Calculated properties

Ga2CdSe2Te2 (space group No. 5) by GW (G₀W₀@r²SCAN) → calculated max. energy gap near EF 2.037 eV, calculated energy separation between the highest filled and lowest empty states 2.037 eV
perovskite lanthanum yttrium oxide, hydrogen at the oxygen position (HO) (4-fold site), site fraction 1/24 by r2SCAN → calculated max. energy gap near EF 3.625 eV, calculated energy separation between the highest filled and lowest empty states 0.873 eV
Ga2ZnSSe3 (space group No. 1), mercury at the zinc position (HgZn), site fraction 1/5 by HSE06 → calculated max. energy gap near EF 2.525 eV, calculated energy separation between the highest filled and lowest empty states 2.525 eV
ordered MgSnP1.5As0.5 (space group No. 5), gold at the magnesium position (AuMg), site fraction 1/12 by HSE06 → calculated max. energy gap near EF 1.370 eV, calculated energy separation between the highest filled and lowest empty states 0.000 eV
Al2YInN4 (space group No. 156), germanium at the aluminum position (GeAl) (site 1 of 2), 1 in every 8, with +3% equibiaxial strain parallel to (0001) in the ordered crystal's frame by r2SCAN → calculated max. energy gap near EF 1.388 eV, calculated energy separation between the highest filled and lowest empty states 0.000 eV
NaAuPbTe2 (space group P-1), Bi substituting for Pb, 1 in 6 by PBEsol → calculated max. energy gap near EF 0.635 eV, calculated energy separation between the highest filled and lowest empty states 0.000 eV
ordered ZnS0.75Te0.25 (space group No. 8), arsenic at the sulfur position (AsS) (site 5 of 6), site fraction 1/12 by r²SCANh (remark: doubtful: the k-mesh, or the interpolation on it, may be too coarse) → calculated max. energy gap near EF 1.275 eV, total spin moment ms of the cell 0.000 μB, largest local spin magnetic moment μ_spin 0.000 μB
TaBiBa2O6 (space group No. 148) by HLE17 → calculated max. energy gap near EF 3.063 eV, calculated energy separation between the highest filled and lowest empty states 3.063 eV; vs experimental value: TaBiBa2O6 (R-3): band gap = 3.2 eV (film, 40 nm, optical absorption)
Ni4Zr3Sb2As2 (space group No. 42), neutral antimony vacancy (VSb), periodic cell with 33 atoms by HSE06 → calculated max. energy gap near EF 0.244 eV, calculated energy separation between the highest filled and lowest empty states 0.000 eV
Cd5Mg2S5Se2 (space group No. 8) by r2SCAN → calculated max. energy gap near EF 1.730 eV, calculated energy separation between the highest filled and lowest empty states 1.730 eV
Al2GaIn3P6 (space group No. 8) by N12-SX → calculated max. energy gap near EF 2.317 eV, calculated energy separation between the highest filled and lowest empty states 2.317 eV
AgAlS2 (space group P3m1) by AM05 → calculated max. energy gap near EF 1.729 eV, calculated energy separation between the highest filled and lowest empty states 1.729 eV; vs experimental value: AgAlS2 (chalcopyrite, I-42d): band gap = 3.13 eV
LaYCu2O4 (space group P-3m1) by TASK → calculated max. energy gap near EF 3.386 eV, calculated energy separation between the highest filled and lowest empty states 3.386 eV
tetradymite-type Sb2SeTe2 (space group R-3m), As substituting for Sb, 7.14% As by TPSSh (remark: doubtful: differences from other cells or methods may come from unequal k-meshes, smearings or other settings) → calculated max. energy gap near EF 0.453 eV, calculated energy separation between the highest filled and lowest empty states 0.453 eV; vs experimental value: undoped Sb2SeTe2 (R-3m): band gap = 0.34 eV (296 K, optical transmission)
YSr2AsO6 (space group No. 148) by HSE06 → calculated max. energy gap near EF 5.738 eV, calculated energy separation between the highest filled and lowest empty states 5.738 eV
FrCdCl3 (space group P63/mmc), Se substituting for Cl, 1 in 18 by HSE06 → calculated max. energy gap near EF 2.422 eV, calculated energy separation between the highest filled and lowest empty states 1.707 eV, total spin moment ms of the cell 1 μB, largest local spin magnetic moment μ_spin 0.544 μB